Computed values

According to PET-OMAD-S (machine-learned potential), Na₈O₃S [Pm3̄m] has a transverse speed of sound in a polycrystal of 3.260 km/s and an elastic Debye temperature of 425.3 K. According to DFT (PBEsol), L12 ScPt3 [Pm-3m] (+1.5% uniaxial strain along [001]) has a volume of 16 Å³ per atom. When unstrained ScPt3 (Pm-3m) is measured, the volume is 15.50 Å³/atom (diffraction). According to DFT (PBEsol), antifluorite Li₂Te has a hole mass (harmonic mean over directions) of 0.449 m_e. At the DFT (PBEsol) level, Pd (+3.38% shear strain between [110] and [001]) shows a density of states within about 0.2 eV of the Fermi level of 2.083 states/eV per atom, a mean Fermi velocity of 3.003 10⁵ m/s, a Drude plasma energy (mean over directions) of 7.531 eV, a resistivity times mean free path, ρλ (mean over directions) of 4.071 10⁻¹⁶ Ω m², an energy relative to the unstrained cell of 3.762 meV/atom and a shear stress of 2.569 GPa. Experiment gives unstrained Pd (Fm-3m) a plasma energy of 5.5 eV. At the MS2 level, ordered Na₀.₇₅Li₀.₂₅H [Pm3̄m] shows an electron effective mass of 0.63 electron masses. According to DFT (PBE), Al has a density of states within about 0.2 eV of the Fermi level of 0.408 states/eV per atom and a mean Fermi velocity of 14.18 10⁵ m/s. According to DFT (PBE), InGaB2N4 [I-4] (remark: doubtful: it includes the strain energy of another functional's geometry) has a formation energy of -0.4 eV per atom. According to SevenNet-l3i5 (machine-learned potential), C₃HfZr₂ [I4/mmm] has a formation energy of -0.9 eV per atom.